Ba3ZnTa2O9 (P-3m1) by HSE06 → theoretical band gap Eg 4.97 eV
SrSn3O4 (P-62c) by HSE06 → theoretical band gap Eg 2.35 eV
Cs2NaSbBr6 (Fm-3m) by r2SCAN+rVV10 → theoretical band gap Eg 2.75 eV
Rb3NaCr2O8 (P-3m1) by HSE06 → theoretical band gap Eg 4.54 eV
Mg5VN5 (Pbcm) by HSE06 → theoretical band gap Eg 3.03 eV
Th3Hg2C (Pmmn) by PBEsol → theoretical band gap Eg 0.00 eV
baddeleyite (ZrO2) by DD-r2SCANH with spin-orbit coupling → theoretical band gap Eg 5.95 eV [measured: band gap = 5.3 eV]
Dy2(CN2)3 (C2/m), start: r²SCAN by GW (G0W0@r2SCAN) (remark: 4f levels left out) → theoretical band gap Eg 4.39 eV
BaTa4O6 (P4/mmm) by r2SCANh → theoretical band gap Eg 0.00 eV
olivine-type BeAl2O4 by r2SCANh → theoretical band gap Eg 8.37 eV [measured: band gap = 9.0 eV (chrysoberyl, single crystal)]
SrGe(PO4)2 (C2/m) by HSE06 → theoretical band gap Eg 6.46 eV
Tl2SnS3 (Cmcm) by HSE06 → theoretical band gap Eg 1.70 eV [measured: Tl2SnS3 (C2/m): band gap = 1.44 eV (indirect)]
BiSbTe3 (Pnma) by HSE06+D3 → theoretical band gap Eg 0.64 eV
CsAgTe3 (C2/c) by HSE06 → theoretical band gap Eg 0.69 eV
YCuSeS (P3m1) by HSE06 → theoretical band gap Eg 2.31 eV
Y3IrO (Cmcm) by vdW-DF-cx → theoretical band gap Eg 0.00 eV
Ho3CuGeS7 (P6_3) by HSE06 (remark: 4f levels left out) → theoretical band gap Eg 2.77 eV
Ca7Ga3N2 (Cmmm) by r2SCAN → theoretical band gap Eg 0.00 eV
Sb2Se2S (Pnma) by DD-RSH-CAM with spin-orbit coupling → theoretical band gap Eg 1.27 eV [measured: Sb2Se2S (alloy, Pnma): band gap = 1.25 eV (nanostructure, optical absorption)]
Mg3ZnTe4 (P-43m) by HSE06 → theoretical band gap Eg 2.76 eV
KLiSn (Cmcm) by r2SCAN → theoretical band gap Eg 0.00 eV
In2AlSb3 (I-4m2) by HSE06 → theoretical band gap Eg 0.94 eV
layered perovskite La2Ti2O7 (P2_1) by HSE06 → theoretical band gap Eg 4.57 eV [measured: band gap = 3.8 eV (monoclinic perovskite)]
Sr3Pt4As4 (Pmmm) by r2SCAN → theoretical band gap Eg 0.00 eV